Simulation summary

cubic BaTiO₃ (No. 221), (001) in-plane biaxial strain of -1%; LDA; mean atomic volume: 12 Å^3/atom [experiment: unstrained BaTiO3 (Pm-3m): volume 12.86 Å³/atom (diffraction)]
ordered In₀.₅Al₀.₅N (No. 8), +3.6% uniaxial deformation along [010]; r²SCAN; mean atomic volume: 13 Å^3/atom
CaHI (No. 194); GGA-PBE; mean atomic volume: 23 Å^3/atom [experiment: CaHI (P4/nmm): volume 24.70 Å³/atom (diffraction)]
Sr₄AsNbO₈ (No. 12); SevenNet-l3i5 (machine-learned potential); mean atomic volume: 15 Å^3/atom
InBNSb (No. 156), (0001) in-plane biaxial strain of +1.2%; LDA; mean atomic volume: 17 Å^3/atom
ordered Cd₀.₅Hg₀.₅Se (No. 115); r²SCAN; mean atomic volume: 29 Å^3/atom
ZB InAs; SevenNet-l3i5 (machine-learned potential); mean atomic volume: 30 Å^3/atom [experiment: volume 27.79 Å³/atom (diffraction)]
CuPt-type CuGaS₂; revPBE+D3(BJ); mean atomic volume: 17 Å^3/atom [experiment: CuGaS2 (I-42d): volume 18.72 Å³/atom (diffraction)]
ScNbO₄ (No. 31); GGA-PBEsol; mean atomic volume: 11 Å^3/atom
Pb2ZrSnS6 (Cm); GGA-PBEsol; mean atomic volume: 27 Å^3/atom
HfO₂ (No. 137); GGA-PBE; mean atomic volume: 11 Å^3/atom [experiment: HfO2 (P21/c): volume 11.53 Å³/atom (diffraction)]
RbAu3Se2 (P-3m1); revPBE; mean atomic volume: 33 Å^3/atom [experiment: volume 28.17 Å³/atom (diffraction)]